Simulation summary

compound  space group  system  experiment  method  remark  result
zinc-blende MgSe  -  -  band gap = 4.0 eV (zincblende)  LAK  -  calculated widest gap near the Fermi level 3.793 eV; calculated gap between filled and empty levels 3.793 eV
MgZn3O4  P-43m  Cu substituting for Zn, 1 in 12  -  DFT (PBE)  -  lattice constant a 4.616 Å; mean distance from the doped site to its 4 nearest neighbours 2.009 Å; change in volume per atom -0.265 %
Ga3AlN4  #156  neutral N vacancy defect (VN) (site 2 of 4), 32-atom supercell at +3% (0001) epitaxial strain  Ga3AlN4 (alloy, P63mc): band gap = 3.95 eV (film, 106 nm, 300 K, spectroscopic ellipsometry)  DFT (PBEsol)  -  calculated widest gap near the Fermi level 1.588 eV; calculated gap between filled and empty levels 0.000 eV
MoIr  P-6m2  -  -  DFT (PBEsol)  -  density of states within about 0.2 eV of the Fermi level 0.744 states/eV per atom; mean Fermi velocity 5.991 10⁵ m/s
VWSi4  C2/m  (110) surface, 5.9 Å film  -  DFT (LDA)  -  work function 5.1 eV
Co2HfSi2  #139  As replacing Si (AsSi), substituted fraction x = 1/10  -  DFT (PBEsol)  -  density of states within about 0.4 eV of the Fermi level 0.565 states/eV per atom
PtSeTe  #156  neutral Pt on the Se site (PtSe), supercell size: 27 atoms, reference: pure elements  -  SCAN  doubtful: it includes the strain energy of another functional's geometry  formation energy 0.5 eV
Sn3S2Se4  -  sheet  -  PET-OMat-S (machine-learned potential)  -  formation energy -0.4 eV per atom
(010) TiRuO4 surface  #65  13.2 Å thick layer  -  DFT (PBEsol)  -  magnetic moment 0.1 μB per atom
MnP2SnSeS5  -  sheet  -  DFT (LDA)  -  hole mass (harmonic mean over directions) 0.825 m_e; largest spin moment on one atom 4.036 μB
quaternary Heusler MnCoNiSn  -  neutral Sn on the Co site (SnCo), supercell size: 32 atoms, reference: pure elements  -  DFT (PBE)  -  formation energy 2.5 eV
Pb2CGe  #160  -  -  DFT (PBEsol)  -  lattice constant a 4.047 Å; lattice constant c 20.96 Å
(010) YTaSi2 surface  #26  10.6 Å thick layer  -  DFT (PBEsol)  -  mean distance to the nearest neighbour 2.566 Å; distance between the film's outermost nuclei 9.466 Å; shortest distance between two atoms 2.387 Å
GeSi2O6  #5  neutral Cu at an interstitial site (Cu_i), supercell size: 36 atoms, reference: pure elements  -  SevenNet-0 (machine-learned potential)  -  formation energy 2.4 eV
Ti2GaAl  #47  -  -  DFT (PBEsol)  -  volume 16 Å³ per atom
In2NP  #156  neutral interstitial N (N_i), simulation box of 36 atoms  -  DFT (PBEsol)  -  largest shift of a host atom 0.543 Å
(010) Ni3In2Sb2 surface  #8  6.1 Å thick layer  -  DFT (r2SCAN)  -  work function 4.5 eV
(100) FeB-type TiSi surface  #62  6.5 Å thick layer  -  DFT (PBEsol)  -  work function 3.0 eV
HfZrTi2O8  #6  -  -  PET-MAD-S 1.6 (machine-learned potential)  doubtful: the cell and its end members may not have kept one structure  energy of mixing from ZrTiO4 and HfTiO4 in the P21/m structure 0.202 meV/atom
Sn4Se3S5  -  sheet  -  PBE0@PBE  doubtful  ionization energy 7.2 eV
In2Al3As5  #44  -  -  DFT (PBEsol)  -  electron effective mass 0.06 electron masses
Cr2I5Cl  -  sheet  -  DFT (r2SCAN)  doubtful  ionization energy 6.4 eV
(100) PbCaH4 surface  #31  5.4 Å thick layer  -  DFT (PBE)  doubtful: it includes the strain energy of another functional's geometry  surface energy 0.4 J/m²
(100) CuIn2PS2 surface  #119  8.0 Å thick layer  -  PBE+D3(BJ)  -  ionization energy 4.7 eV
AlCu  #166  Pt replacing Cu (PtCu), substituted fraction x = 1/16  -  PET-OMat-S (machine-learned potential)  -  substitution energy -1.5 eV
B2NP  R3m  neutral N vacancy, 28-atom cell, from the pure elements  -  PET-MAD-S 1.6 (machine-learned potential)  -  formation energy 2.8 eV
BaCa2Sb2  #164  -  -  PET-OMat-S (machine-learned potential)  -  volume 40 Å³ per atom
(11-20) NiAs-type PtBi surface  #194  4.3 Å thick layer  -  DFT (PBE)  -  work function 3.4 eV
PdCrO2  #12  neutral O vacancy defect (VO), supercell size: 32 atoms, reference: pure elements  -  DFT (LDA)  -  formation energy 4.5 eV
HfTaNb4N6  #6  C replacing N (CN) (next to 1 Hf, 3 Nb and 2 Ta), substituted fraction x = 1/12  -  DFT (r2SCAN)  -  substitution energy 1.2 eV
wurtzite InP  P63mc  (10-10) surface, 7.3 Å film  -  DFT (PBE)  -  mean distance to the nearest neighbour 2.522 Å; distance between the film's outermost nuclei 5.436 Å; shortest distance between two atoms 2.482 Å
K2MgCl4  I4/mmm  (100) surface, 4.9 Å film  -  SevenNet-0 (machine-learned potential)  -  surface energy 0.1 J/m²